compound	case	experiment	functional	result
lanarkite-type dilead molybdate	uniaxial strain ε = -2% along [010]	-	DFT-LDA	mh* (harmonic average over directions) 1.668 m_0; total energy per atom referenced to zero strain 1.151 meV atom⁻¹; stress along the uniaxial loading direction (positive for tension) -1.203 GPa
cuprite (cuprous oxide)	-	shear modulus = 10.3 GPa (Cu2O type, 293 K, Hill average from single-crystal elastic constants, ultrasonic pulse), Young's modulus = 30.12 GPa, C11 = 121 GPa (cuprite, simple cubic, quoted earlier experiment), C12 = 105 GPa (cuprite, simple cubic, quoted earlier experiment), C44 = 10.9 GPa (cubic)	rev-vdW-DF2	VRH shear modulus G 7.31 GPa; isotropic Young's modulus in the Voigt–Reuss–Hill (VRH) scheme 21.49 GPa; elastic stiffness c11 130.1 GPa; elastic stiffness c12 113.3 GPa; elastic stiffness c44 6.66 GPa